Compound, Space group, Case, experiment, Functional, Remark, Result
Cs2SiB4O9, C2, -, -, r2SCAN, -, formation enthalpy -2.66 eV atom⁻¹
Ag12Zn11In12OsSe36, Cm, -, -, r²SCAN+rVV10, the magnetic order is undecided, maximum on-site magnetic moment 0.90 Bohr magnetons; magnetisation μ0M 0.00 T; unsigned degree of spin polarisation at EF 0.00 %; min(E_non-FM) − EFM -2 meV per magnetic atom
RbTaI6, R-3, -, -, r²SCAN+rVV10, -, shear modulus G 7 GPa; Young's modulus 17 GPa
BiLaO4, C2/c, S interstitial (S_i), -, "r²SCAN, against HSE06's band edges", -, acceptor charge transition level referenced to the VBM 2.36 eV
Hg7Nd2, P-3m1, -, -, r2SCAN, -, ρ 12.75 g/cc; formation energy with respect to competing phases 43 meV atom⁻¹; DOS at EF 0.29 per eV per atom
Ir4Na3Ge4(111) slab, I-43m, -, -, r2SCAN, -, surface energy 1.25 J m⁻²
CdGeTeO6, P312, -, -, HSE06, -, theoretical energy gap 3.80 eV
MgSnF6 (magnesium hexafluorostannate), R-3, -, -, r²SCAN+rVV10, -, compression modulus 30 GPa
In3Au6Cu, R-3, -, -, r2SCAN, -, volume 18.9 A^3/atom
Hg2SiTe4, I-4, -, -, HSE06, -, theoretical minimum direct band gap 1.26 eV
NbPr3O4Cl6, P6_3/m, -, -, r²SCAN+rVV10, 4f moments left out, total magnetic moment per atom 0.00 μB/atom
zircon-type ScVO4, I41/amd, -, "optical gap = 3.49 eV (77 K, lowest band of the luminescence excitation spectrum), density = 3600 kg/m³", HSE06, -, theoretical minimum direct band gap 4.25 eV; ρ 3.79 g/cc; formation energy with respect to competing phases -18 meV atom⁻¹
Hf3ZrN, Cm, (31-1) surface, -, r2SCAN, -, surface energy 1.98 J m⁻²
AlAgGeTe4, I-4, -, -, r2SCAN, -, total magnetic moment per atom 0.00 μB/atom
Ru5TaHf2B2, P4/mbm, -, -, r2SCAN, -, r²SCAN ΔE_ads(F) -2.679 eV
Bi2Se3O10, C2/c, -, -, r2SCAN, -, ρ 6.00 g/cc; formation energy with respect to competing phases -21 meV atom⁻¹; atomization energy per atom 3.71 eV atom⁻¹
Al2SiO5, Pnnm, -, volume = 10.69 Å³/atom (diffraction), r2SCAN, -, volume 10.7 A^3/atom
Zn2MgS3, Imm2, -, -, HSE06, -, volume 20.9 A^3/atom
Al4Se3, Pnnm, -, -, r²SCAN+rVV10, -, formation enthalpy -0.46 eV atom⁻¹
IrTiHf, Imma, -, -, r2SCAN, -, formation enthalpy -0.84 eV atom⁻¹
Rh8Ti, I4/mmm, -, -, r2SCAN, -, {001} Wulff area fraction 3.2 %
Ag2BaO2, I4_1/amd, -, -, r²SCANh, -, volume 18.5 A^3/atom
Sr2GaTaO6 (strontium gallium tantalate), I4/m, -, -, G0W0@r²SCAN, -, theoretical Eg (G0W0) 6.36 eV
W2Mo3, I4/mmm, (215) surface, -, r2SCAN, -, surface energy 3.36 J m⁻²
InBiTe, P-3m1, -, -, r2SCAN, -, formation enthalpy -0.30 eV atom⁻¹
ZrPdSn, F-43m, (331) surface, -, r²SCAN+rVV10, may be polar, surface energy 2.12 J m⁻²
FeB-type HfB, Pnma, dilute As solute, -, r2SCAN, -, solution energy of As on the B site -1.15 eV; E_sol(As_B) at the solubility limit 1.73 eV; relaxation volume of As on the B site 9.1 Å³
In2Ca3O6, Pbam, -, -, r2SCAN, -, compression modulus 117 GPa
Sc2GeS(10-14) slab, R-3m, -, -, r2SCAN, -, work function Φ 4.01 eV
stibioclaudetite (SbAsO3), P2_1/c, -, -, r2SCAN, -, ε∞ 4.30
Hf2Nb2C3, C2/m, (31-1) surface, -, r2SCAN, -, surface energy 2.09 J m⁻²
Ba(C3H2O3N3)2·2H2O, P-1, -, -, r²SCAN+rVV10, -, volume 9.5 A^3/atom